Simulation summary

With HSE06, we obtain for KCd2F5 (space group Immm) a calculated E$_g$ of 5.41 eV. Calculations on rhombohedral perovskite BiAlO$_3$ (+2.4% [11$\bar{2}$0] uniaxial strain) with r2SCAN yield a calculated E$_g$ of 3.23 eV. With PBEsol, we obtain for Ta$_2$Co intermetallic (space group No. 140) (-1.5% [110] uniaxial strain) a calculated E$_g$ of 0.00 eV. Experimentally, unstrained Ta2Co (C16, I4/mcm) has a band gap of 0 eV (a metal, no gap). Calculations on the scandium nickel germanide Sc$_2$Ni$_2$Ge$_3$ (space group No. 63) (biaxially strained by -1.5% in the (001) plane) with HSEsol yield a calculated E$_g$ of 0.00 eV. With HSE06, we obtain for Hg4Zn2Se5Te (space group P3m1) a calculated E$_g$ of 0.00 eV. With MN15-L, we obtain for the gold indium bismuth antimonide Au$_9$In$_3$Bi$_2$Sb (space group No. 146) (P = 8 GPa) a calculated E$_g$ of 0.00 eV. Calculations on cation-ordered rocksalt lithium orthoniobate with evGW@r2SCAN yield a calculated E$_g$ of 7.00 eV. Calculations on TiZnIn$_2$ intermetallic (space group No. 123) with HSE06 yield a calculated E$_g$ of 0.00 eV. Calculations on Mn$_6$C$_2$O (space group No. 113) with HSE12 yield a calculated E$_g$ of 0.00 eV. Calculations on C18H10Cl2O2S2 (space group P-1) (-1.2% uniaxial strain along [100]) with LDA yield a calculated E$_g$ of 1.22 eV. In experiments on unstrained C18H10Cl2O2S2 (P-1), the optical gap is 2.08 eV (295 K, optical spectroscopy). Calculations on NiBr3 (space group R-3c) with vdW-DF2 yield a calculated E$_g$ of 0.00 eV. Calculations on the hafnium indium telluride Hf$_2$InTe$_4$ (space group No. 10) with r2SCAN+SOC yield a calculated E$_g$ of 0.00 eV. With r2SCAN, we obtain for titanium nitride (space group No. 194) (P = 1.5 GPa) a calculated E$_g$ of 0.00 eV. Experimentally, TiN (phase not stated) at ambient pressure has a band gap of 0 eV (metallic, no gap). Calculations on C$_8$H$_{10}$N$_2$ (space group No. 14) (P = 6 GPa) with HISS yield a calculated E$_g$ of 7.63 eV. With DD-r2SCANH, we obtain for carbon dioxide (space group No. 136) (P = 1 GPa) a calculated E$_g$ of 11.64 eV. Calculations on YCo2B2 (space group Fddd) (on the lattice of YIr2B2) with HISS+SOC yield a calculated E$_g$ of 0.00 eV. Calculations on ordered Ba$_{0.25}$Ca$_{0.75}$MgPH (space group No. 107) with r2SCAN50 yield a calculated E$_g$ of 3.92 eV. Calculations on Ca$_2$Si$_3$O$_8$ (space group No. 12) (keeping the Ca$_2$Ge$_3$O$_8$ lattice) with r2SCAN yield a calculated E$_g$ of 4.41 eV. Calculations on VCrPt$_6$ intermetallic (space group No. 123) with LDA yield a calculated E$_g$ of 0.00 eV. With HSE06+D3(BJ), we obtain for ordered SnVS$_{0.5}$Se$_{3.5}$ (space group No. 156) (keeping the Ti$_2$V$_2$SSe$_7$ lattice) a calculated E$_g$ of 0.00 eV. Calculations on SrBrCl (space group No. 65) with rev-vdW-DF2 yield a calculated E$_g$ of 4.59 eV. With DD-PBE0, we obtain for the lutetium scandium tantalum oxide LuScTa$_2$O$_8$ (space group No. 3) a calculated E$_g$ of 6.07 eV. With HSE06, we obtain for SrSiO3 (space group Pm-3m) (-0.5% biaxial strain in the (001) plane) a calculated E$_g$ of 4.82 eV. With HSE06, we obtain for Rb2Ag2HfTe4 (space group C2/m) (+2% biaxial strain in the (001) plane, other dimensions held) a calculated E$_g$ of 0.60 eV. Calculations on Sr$_5$N$_2$Se$_2$ (space group No. 12) with HSE06 yield a calculated E$_g$ of 1.54 eV. With RS-DDH, we obtain for C$_2$H$_4$O$_2$SSe (space group No. 7) (P = 3 GPa) a calculated E$_g$ of 5.12 eV. Calculations on the tin tungsten sulfide SnWS$_4$ (space group No. 160) with M06-HF yield a calculated E$_g$ of 4.44 eV. Calculations on ordered VSnS$_{1.5}$Se$_{2.5}$ (space group No. 156) (FM ordering) with r2SCAN+D3(BJ) yield a calculated E$_g$ of 0.00 eV. Calculations on MnRuZn$_4$ intermetallic (space group No. 71) with HSE06 (remark: not the ground state) yield a calculated E$_g$ of 0.00 eV. Calculations on Pb2CdS3 (space group I4/mmm) (+1.5% biaxial strain in the (110) plane, other dimensions held) with r2SCAN yield a calculated E$_g$ of 0.61 eV. With HSE06, we obtain for Cu$_3$AgGa$_2$Al$_2$Te$_8$ (space group No. 5) ((001) plane strained biaxially by +1.6%, remaining dimensions unchanged) a calculated E$_g$ of 0.87 eV. Calculations on the titanium gallium nitride Ti$_2$GaN (space group No. 194) (+1.6% [1$\bar{1}$00] uniaxial strain) with HSE06 yield a calculated E$_g$ of 0.00 eV.